| formula | observed | functional | computed direct gap Eg^dir [eV] |
|---|---|---|---|
| herzenbergite (SnS) | smallest direct gap 1.29 eV (orthorhombic layered Pmcn, 300 K, polarised photoluminescence) | r2SCAN+rVV10 | 1.26 |